Ca2MnBr6 (P-31m), neutral Ar interstitial, 27-atom cell / PBEsol+DMFT / largest persistent d-electron local moment in the paramagnet 4.865 μ_B / maximum short-time (τ = 0) d-shell moment 4.878 μ_B
CaRuIrSi₂ (I4̄m2, no. 119), neutral vacancy on the Ir sublattice (V_{Ir}), 25-atom cell, chemical potentials of the pure elements / HSE06 hybrid DFT (remark: doubtful: it includes the strain energy of another functional's geometry) / E_form 3.81 eV
Hf₂WTiO₈ (Imm2, no. 44) / BLYP / electronic DOS in a window of about ±0.4 eV centered on the Fermi energy 0.368 states/eV per atom / spin polarisation in the vicinity of the Fermi level 51.94 % / maximum spin magnetic moment on a single atom 1.214 μ_B
CaS₂C₂O₆F₆ (R3̄, no. 148), isolated sheet, 1 layer thick / mBEEF / effective mass of electrons 0.71 m_e
Hf₆In₂S (Fm3̄m, no. 225), Zn substitutional on In (Zn_{In}), sublattice concentration 1/8 / r2SCAN meta-GGA / substitution energy E_sub 1.03 eV
Ag3GaBi3S8 (R-3m), neutral Ag-on-S antisite (6-fold site), 30-atom cell, from the pure elements / PET-MAD-S 1.6 (machine-learned potential) / E_form 1.37 eV
In3Al2N2P3 (Imm2) / PET-OMAD-S (machine-learned potential) / lowest optical phonon frequency at Γ (imaginary shown as negative) 51.82 cm⁻¹
Pt₅InBi (P4/mmm, no. 123), neutral vacancy on the In sublattice (V_{In}), 28-atom cell, chemical potentials of the pure elements / WC (remark: doubtful: it includes the strain energy of another functional's geometry) / E_form 2.69 eV
In₄HfSn₂O₁₂ (P1, no. 1) / MACE-MPA-0 (machine-learned potential) / average volume per atom 12.6 Å³ per atom
Pd₅Au (Cmmm, no. 65) / PET-OMat-S (machine-learned potential) / compression modulus 160 GPa
Ca2PtPd3Al4 (P-4m2), neutral Pt vacancy, 40-atom cell / HSE06 hybrid DFT / electronic DOS in a window of about ±0.4 eV centered on the Fermi energy 0.369 states/eV per atom
ScBiFe₂O₆ (R3, no. 146), Co substitutional on Fe (Co_{Fe}) (site 2 of 2), 7.14% Co substitution / r2SCAN meta-GGA / electronic DOS in a window of about ±0.4 eV centered on the Fermi energy 0.034 states/eV per atom / spin polarisation in the vicinity of the Fermi level -41.95 % / total magnetization of the cell 65 μ_B / maximum spin magnetic moment on a single atom 3.888 μ_B
Pt₅NiGe₃ (010) (Amm2, no. 38), 11.5 Å thick / r²SCAN+rVV10 / electronic DOS in a window of about ±0.2 eV centered on the Fermi energy 0.347 states/eV per atom
AuBiAs (P2₁3, no. 198), neutral native Bi interstitial (Biᵢ), calculated in a cell of 24 atoms / r2SCAN meta-GGA / electronic DOS in a window of about ±0.4 eV centered on the Fermi energy 0.364 states/eV per atom
delafossite copper(I) ferrite (R3̄m, no. 166), Mn substitutional on Fe (Mn_{Fe}), sublattice concentration 1/7 / r2SCAN meta-GGA / cell parameter a 3.002 Å / lattice parameter c 17.23 Å / average bond length at the dopant site (6 nearest neighbors) 1.926 Å / relative change in volume per atom -1.159 %
Ba₂Au₄AgSi₃ (C222, no. 21), As substitutional on Si (As_{Si}) (5-fold site), sublattice concentration 1/9 / r2SCAN meta-GGA / substitution energy E_sub -0.73 eV
plumbous oxide (PbO) (Pnma, no. 62), isolated sheet, layer count 2 / vdW-DF / valence band maximum below the vacuum level 4.37 eV
WPt3 (Pmmn), (100) surface, 4.5 Å film / optB88-vdW (remark: doubtful: it includes the strain energy of another functional's geometry) / γ_surf 1.99 J m-2
La₅Sn₃Cl (P6₃/mcm, no. 193) / r2SCAN meta-GGA / cell parameter a 9.665 Å / lattice parameter c 6.954 Å [expt.: a = 9.603, c = 6.89 Å (diffraction)]
Ti₄P₃ (I4̄3d, no. 220), neutral P-on-Ti antisite (P_{Ti}), 28-atom supercell, P-rich conditions / r2SCAN meta-GGA / E_form 0.92 eV
CsNa2TaS4 (I-42m), (100) surface, 10.8 Å film / TM / valence band maximum below the vacuum level 5.80 eV
TaV₅ (P2/m, no. 10) / PBEsol+DMFT / largest persistent d-electron local moment in the paramagnet 0.369 μ_B / maximum short-time (τ = 0) d-shell moment 1.909 μ_B / quasiparticle mass enhancement 1.308
Pd₆NiIn₅ (001) (Immm, no. 71), 12.9 Å thick / r²SCAN+rVV10 / γ_surf 1.11 J m-2
Mg₃Zn₂ (C2/m, no. 12), Cu substitutional on Zn (Cu_{Zn}), sublattice concentration 1/12 / r2SCAN meta-GGA / substitution energy E_sub -0.01 eV